Calculated properties

C15 HfV2 (Fd-3m) by GGA-PBEsol => lattice constant a 7.215 Å, mass per unit volume 9.916 g/cm³, nearest-neighbor distance averaged over all atoms 2.698 Å [measured: a = 7.4 Å (C15 Laves, 298 K), density = 9.3 g/cm³ (Laves C15)]
BaTiO3 (Amm2) by GGA-PBE => lattice constant a 3.982 Å, b-axis length 5.808 Å, lattice constant c 5.859 Å, mass per unit volume 5.715 g/cm³, nearest-neighbor distance averaged over all atoms 2.069 Å, d_min(O–first shell) 1.849 Å [measured: a = 3.99, b = 5.669, c = 5.682 Å (diffraction, on the paper's own axes); BaTiO3 (phase not stated): density = 6.017 g/cm³ (annealed commercial powder, X-ray diffraction)]
C2Co4MnP (No. 140) by GGA-PBE => lattice constant a 5.147 Å, lattice constant c 11.22 Å
EuY2Pt3Ge3 (Imm2) by PBE+U => lattice constant a 4.424 Å, b-axis length 21.56 Å, lattice constant c 7.650 Å
InN4Sc2Y (No. 8), uniaxial strain ∥ [100]: +1% by GGA-PBEsol => lattice constant a 21.43 Å, b-axis length 3.276 Å, lattice constant c 5.681 Å, mass per unit volume 5.848 g/cm³, nearest-neighbor distance averaged over all atoms 2.277 Å, d_min(Sc–first shell) 2.219 Å
ordered PtPdGe0.5Si0.5 (No. 8), uniaxial strain ∥ [010]: +1.2% by r²SCAN => lattice constant a 7.228 Å, b-axis length 4.003 Å, lattice constant c 13.34 Å, mass per unit volume 12.18 g/cm³, nearest-neighbor distance averaged over all atoms 2.450 Å, d_min(Pd–first shell) 2.418 Å
fcc Ni by GGA-PBEsol => lattice constant a 3.461 Å, mass per unit volume 9.401 g/cm³, nearest-neighbor distance averaged over all atoms 2.448 Å [measured: a = 3.52 Å (fcc, 298 K), density = 8.902 g/cm³ (cubic close-packed, 298 K)]
MnNi3 (P4/mmm) by GGA-PBE => lattice constant a 2.513 Å, lattice constant c 7.085 Å, mass per unit volume 8.575 g/cm³, nearest-neighbor distance averaged over all atoms 2.503 Å, d_min(Ni–first shell) 2.500 Å, distance from Ni to its farthest first-shell neighbor 2.518 Å
AlO3Sc perovskite, under biaxial strain of +2.4% in the (001) plane by GGA-PBE => lattice constant a 5.390 Å, b-axis length 7.474 Å, lattice constant c 4.896 Å, mass per unit volume 4.039 g/cm³, nearest-neighbor distance averaged over all atoms 1.950 Å, d_min(Al–first shell) 1.899 Å [measured: AlO3Sc (Pnma): a = 5.231, b = 7.2, c = 4.936 Å (293 K, diffraction, on the paper's own axes); unstrained AlO3Sc (perovskite, Pnma): density = 4.28 g/cm³]
SeSnTe3W (No. 156), at 3 GPa by rev-vdW-DF2 => lattice constant a 3.547 Å, lattice constant c 13.97 Å, mass per unit volume 8.337 g/cm³, nearest-neighbor distance averaged over all atoms 2.798 Å, d_min(Sn–first shell) 2.682 Å, distance from Sn to its farthest first-shell neighbor 2.682 Å
Co9Mg5P7 (No. 174), uniaxial strain ∥ [0001]: -2% by GGA-PBEsol => lattice constant a 9.150 Å, lattice constant c 3.499 Å, mass per unit volume 5.686 g/cm³, nearest-neighbor distance averaged over all atoms 2.276 Å, d_min(Mg–first shell) 2.473 Å, distance from Mg to its farthest first-shell neighbor 3.180 Å
1T-Se2Sn (No. 164), under biaxial strain of -0.5% in the (0001) plane by PBE+D3(BJ) => lattice constant a 3.822 Å, lattice constant c 6.042 Å, mass per unit volume 6.009 g/cm³, nearest-neighbor distance averaged over all atoms 2.726 Å, d_min(Sn–first shell) 2.726 Å, distance from Sn to its farthest first-shell neighbor 2.726 Å [measured: unstrained Se2Sn (hexagonal layered, P-3m1): a = 3.81, c = 6.133 Å (powder X-ray diffraction); unstrained Se2Sn (trigonal, P-3m1): density = 6.01 g/cm³]
CaMnN2 (No. 194), under biaxial strain of +1% in the (11-20) plane by GGA-PBE => lattice constant a 3.101 Å, lattice constant c 10.73 Å, mass per unit volume 4.608 g/cm³, nearest-neighbor distance averaged over all atoms 2.151 Å, d_min(Mn–first shell) 2.062 Å, distance from Mn to its farthest first-shell neighbor 2.082 Å
Er12In3V2 (No. 139) by GGA-PBE => lattice constant a 9.725 Å, lattice constant c 9.817 Å
AlGaO3 (No. 155) by GGA-PBE => lattice constant a 4.941 Å, lattice constant c 13.37 Å, mass per unit volume 5.101 g/cm³, nearest-neighbor distance averaged over all atoms 1.914 Å, d_min(Al–first shell) 1.888 Å, distance from Al to its farthest first-shell neighbor 2.000 Å
NiPdSi (No. 189), under biaxial strain of +2% in the (11-20) plane by GGA-PBE => lattice constant a 6.214 Å, lattice constant c 3.572 Å, mass per unit volume 8.241 g/cm³, nearest-neighbor distance averaged over all atoms 2.366 Å, d_min(Si–first shell) 2.304 Å, distance from Si to its farthest first-shell neighbor 2.620 Å
Cd2CrO6P (No. 63) by PBE+U => lattice constant a 8.768 Å, b-axis length 12.79 Å, lattice constant c 5.450 Å
hexagonal SeZn, uniaxial strain ∥ [0001]: +0.8% by GGA-PBE => lattice constant a 4.043 Å, lattice constant c 6.705 Å, mass per unit volume 5.051 g/cm³, nearest-neighbor distance averaged over all atoms 2.485 Å, d_min(Zn–first shell) 2.485 Å, distance from Zn to its farthest first-shell neighbor 2.500 Å [measured: unstrained SeZn (hexagonal, P63mc): a = 3.996, c = 6.54 Å; unstrained SeZn (wurtzite, P63mc): density = 5.28 g/cm³]
GePtS2Se2 (P3m1), -1.5% biaxial strain in the (0001) plane by PBE+D3(BJ) => lattice constant a 3.536 Å, lattice constant c 22.05 Å, mass per unit volume 6.811 g/cm³, nearest-neighbor distance averaged over all atoms 2.455 Å, d_min(Ge–first shell) 2.455 Å, distance from Ge to its farthest first-shell neighbor 2.546 Å
OZr3 (No. 155), uniaxial strain ∥ [11-20]: -2% by DFT-LDA => lattice constant a 5.555 Å, lattice constant c 30.82 Å, mass per unit volume 7.115 g/cm³, nearest-neighbor distance averaged over all atoms 2.216 Å, d_min(Zr–first shell) 2.206 Å, distance from Zr to its farthest first-shell neighbor 2.246 Å
OSYb2 (No. 123), under biaxial strain of -1% in the (001) plane by GGA-PBE (remark: doubtful) => lattice constant a 3.668 Å, nearest-neighbor distance averaged over all atoms 2.594 Å, d_min(O–first shell) 2.594 Å
BiFeO3 (No. 160), at 2.5 GPa by GGA-PBEsol => lattice constant a 5.380 Å, lattice constant c 6.775 Å, mass per unit volume 9.176 g/cm³, nearest-neighbor distance averaged over all atoms 1.977 Å, ⟨d_NN⟩ (Fe site, 6-fold coordination) 1.924 Å [measured: BiFeO3 (R3c) at ambient pressure: density = 8.4 g/cm³]
2H-Ag, under biaxial strain of +0.75% in the (11-20) plane by r²SCAN => lattice constant a 2.922 Å, mass per unit volume 10.23 g/cm³, out-of-plane strain ε_⊥ for the (11-20) orientation -0.683 % [measured: unstrained Ag (Fm-3m): density = 10524 kg/m³ (293 K); unstrained Ag (P63/mmc): a = 2.93, c = 4.79 Å (diffraction)]
RuCoNiSi6 (I4mm), at 1.5 GPa by GGA-PBEsol => lattice constant a 3.778 Å, lattice constant c 16.81 Å, mass per unit volume 5.360 g/cm³, nearest-neighbor distance averaged over all atoms 2.320 Å, d_min(Co–first shell) 2.287 Å, distance from Co to its farthest first-shell neighbor 2.315 Å